DFT results

| Formula | Space group | measured | Theory | Result |
|---|---|---|---|---|
| Sr4Cr6TeO16 | C2 | - | PBE+U | formation enthalpy -2.3 eV/atom |
| IrNiSi | F-43m | - | r²SCAN | density of states within about 0.2 eV of the Fermi energy 0.787 states/eV per atom; average band velocity magnitude at EF 3.737 10⁵ m/s |
| CaZr4O8 | R-3m | - | r²SCAN | density of states within about 0.4 eV of the Fermi energy 0.307 states/eV per atom |
| ceria (CeO2) | - | band gap 3.2 eV (fluorite, single crystal, UV-visible absorption) | r2SCAN0 | theoretical band gap Eg 4.6 eV |